{"formula": "Ba2PI", "sg": "R-3m, no. 166", "xc": "HSE06", "theoretical band gap Eg [eV]": 1.92}
{"formula": "Li2PbZnO4", "sg": "Pmn21", "xc": "HSE06", "theoretical band gap Eg [eV]": 2.36}
{"formula": "RbK3S4", "sg": "P-3m1", "xc": "HSE06", "theoretical band gap Eg [eV]": 2.66}
{"formula": "δ-AlO2H", "sg": "Pmn21, no. 31", "xc": "HSE06", "theoretical band gap Eg [eV]": 7.86}
{"formula": "spinel ZnGa2O4", "sg": "Fd-3m", "xc": "evGW0", "theoretical band gap Eg [eV]": 5.30}
{"formula": "PaCsO3", "sg": "Pm-3m, no. 221", "xc": "HSE06", "theoretical band gap Eg [eV]": 4.77}
{"formula": "AgPt7", "sg": "Fm-3m, no. 225", "xc": "PBE", "theoretical band gap Eg [eV]": 0.00}
{"formula": "CuK2P", "sg": "Cmcm, no. 63", "xc": "r2SCAN+rVV10", "theoretical band gap Eg [eV]": 1.31}
{"formula": "PaNdN2Se", "sg": "Pnnm, no. 58", "xc": "HSE06", "remark": "4f levels left out", "theoretical band gap Eg [eV]": 2.18}
{"formula": "PtBaRaRb", "sg": "P3m1, no. 156", "xc": "r2SCAN+rVV10", "theoretical band gap Eg [eV]": 0.00}
{"formula": "PtBaRaK", "sg": "P3m1, no. 156", "xc": "r²SCAN", "theoretical band gap Eg [eV]": 0.00}
{"formula": "TaOF3", "sg": "Cmcm, no. 63", "xc": "HSE06", "theoretical band gap Eg [eV]": 5.22}
{"formula": "PdPtCu", "sg": "P3m1", "xc": "r²SCAN", "theoretical band gap Eg [eV]": 0.00}
{"formula": "CsTh2N3", "sg": "P-3m1", "xc": "r2SCAN+rVV10", "theoretical band gap Eg [eV]": 1.20}
{"formula": "Sr2PtH6", "sg": "Cmce", "xc": "r²SCAN", "theoretical band gap Eg [eV]": 1.52}
{"formula": "GaNi3Te2", "sg": "P63/mmc, no. 194", "xc": "r²SCAN", "theoretical band gap Eg [eV]": 0.00}
{"formula": "ZrBrCl", "sg": "P-3m1, no. 164", "xc": "HSE06", "theoretical band gap Eg [eV]": 1.24}
{"formula": "BaIBr", "sg": "Pnma, no. 62", "xc": "HSE06", "theoretical band gap Eg [eV]": 4.44, "experiment": "optical gap = 5.3 eV (78 K)"}
{"formula": "PrRbSe2", "sg": "R-3m, no. 166", "xc": "HSE06", "remark": "4f levels left out", "theoretical band gap Eg [eV]": 2.63}
{"formula": "CuCl", "sg": "Pa-3", "xc": "HSE06", "theoretical band gap Eg [eV]": 2.18, "experiment": "CuCl (F-43m): band gap = 3.4 eV (direct)"}
{"formula": "CoDySi3", "sg": "P-6m2, no. 187", "xc": "r²SCAN", "remark": "4f levels left out", "theoretical band gap Eg [eV]": 0.00}
{"formula": "YLiTe2", "sg": "P3m1, no. 156", "xc": "HSE06", "theoretical band gap Eg [eV]": 2.05}
{"formula": "HgRu2Ba2As2", "sg": "P21/m, no. 11", "xc": "r2SCAN+rVV10", "theoretical band gap Eg [eV]": 0.00}
{"formula": "AcKSiSe4", "sg": "P21, no. 4", "xc": "HSE06", "theoretical band gap Eg [eV]": 3.09}